Within DFT-r2SCAN, Hf1 O6 Sr2 Zr1 (P21/c, monoclinic) is found to have a formation energy per atom of -3.70 eV atom⁻¹.
Y4O3 (I4/mmm) was studied in WC, where its mean atomic volume equals 16.0 Å3/atom.
Within DFT (LDA), Ag1 Ge2 Sn1 Te4 (P2/m, monoclinic) (ε_[010] = +0.75%, uniaxial) is found to have a DOS near EF (about ±0.2 eV) of 0.457 states/eV per atom.
Mg1 Na4 Se6 Si2 (C2, monoclinic) (under uniaxial strain of -3% in the [100] direction, other dimensions fixed) was studied in DFT-PBEsol, where its calculated band-gap energy equals 2.68 eV. In experiments on unstrained Mg1 Na4 Se6 Si2 (C2), the band gap is 2.85 eV (UV-vis-NIR diffuse reflectance).
InFeI3 (C2/m) was studied in DFT-HSE06, where its calculated band-gap energy equals 1.23 eV.
Within DFT-PBEsol, Cu2 Pd1 Sn4 (C2/m, monoclinic) (remark: without LO-TO splitting) is found to have a highest phonon wavenumber at q = 0 (without LO–TO splitting) of 197 1/cm.
Mn1 O8 Sn2 Ta1 (Imm2, orthorhombic) was studied in DFT-HSE06 (remark: doubtful: it includes the strain energy of another functional's geometry), where its energy relative to the Cmmm ordering equals 9.628 meV per atom.
C1 Si1 Sn1 Ta1 (Pmm2, orthorhombic) (using the PbSiCSn cell parameters) was studied in DFT-PBEsol, where its reflectance (589 nm) equals 39.48 %, its index of refraction at 589 nm equals 2.939, its 589 nm extinction coefficient equals 1.977, its index of refraction at 193 nm equals 1.357 and its 193 nm extinction coefficient equals 2.175.
Within DFT-r2SCAN, Fe1 Ni1 Pt2 (P4/mmm, tetragonal) (under +4.5% shear between [110] and [001]) is found to have a magnetic moment per atom of 1.28 μB per atom.
Within DFT-r2SCAN, Cu2 O6 Sn1 Zn3 (P31m, trigonal) is found to have a mean atomic volume of 12.5 Å3/atom.
Bi1 Cu2 La1 O2 Se2 (Cmm2, orthorhombic) was studied in DFT-PBEsol, where its threshold energy for strong absorption (10 per micrometer) equals 1.741 eV, its reflectance (589 nm) equals 37.54 %, its index of refraction at 589 nm equals 3.835, its 589 nm extinction coefficient equals 1.087, its index of refraction at 193 nm equals 1.912 and its 193 nm extinction coefficient equals 2.359.
Within DFT-PBEsol, Al5 Co3 Ge1 Mn3 (Cmm2, orthorhombic) is found to have a mean atomic volume of 11.9 Å3/atom.
Within DFT-PBEsol, Ba1 O6 Rh2 Sr1 (P3m1, trigonal) is found to have a formation energy per atom of -1.66 eV atom⁻¹.
Within DFT-PBEsol, CuInSTe (R3m) is found to have a mean atomic volume of 25.4 Å3/atom.
Zr6NiSe2 (P-62m) was studied in DFT-PBEsol, where its DOS near EF (about ±0.2 eV) equals 0.626 states/eV per atom.
Within revPBE0, Bi2 Li1 O6 Sc1 (R3, rhombohedral) is found to have a calculated smallest direct gap of 2.536 eV.